First-principles data

Q: What does r2SCAN give for cubic BaTiO3 in Pm-3m (at 4 GPa) (remark: doubtful)?
A: The hole effective mass (harmonic mean over directions) is 1.172 m0.

Q: What does PBE0 give for AcLaTl2Te3Se in #12?
A: The theoretical band gap E_g is 2.46 eV.

Task: estimate the HSE06+D3 result for Br3F in Cmc21 (at 4 GPa).
Answer: lattice parameter along the a axis 6.439 Å, b lattice parameter 8.084 Å, unit cell dimension c 7.183 Å, ρ 4.596 g/cm^3, average nearest-neighbour interatomic distance 2.114 Å and shortest Br nearest-neighbour distance 1.882 Å

Q: What does rSCAN give for Nb2CN in P-3m1?
A: The density of states within about 0.4 eV of the Fermi energy is 0.376 states/eV per atom.

Q: What does TM give for Nb5W in #65?
A: The theoretical band gap E_g is 0.00 eV.

Q: What does PBEsol give for Y6Si2PTe3 in #12 (biaxial ε_∥ = +1%, (001) plane)?
A: The average volume per atom is 26.1 A^3/atom.

Task: estimate the PBEsol+DMFT result for Co3CuAl4 in #156.
Answer: largest long-lived d-shell local moment in the paramagnetic state 0.630 μ_B, largest equal-time local magnetic moment of any d shell 1.546 μ_B and quasiparticle mass enhancement factor m*/m_b 1.885

Task: estimate the LAK result for NiAs-type IrSn in P63/mmc.
Answer: average volume per atom 20.2 A^3/atom
Experimentally, IrSn (P63/mmc) has a volume of 19.05 Å³/atom (diffraction).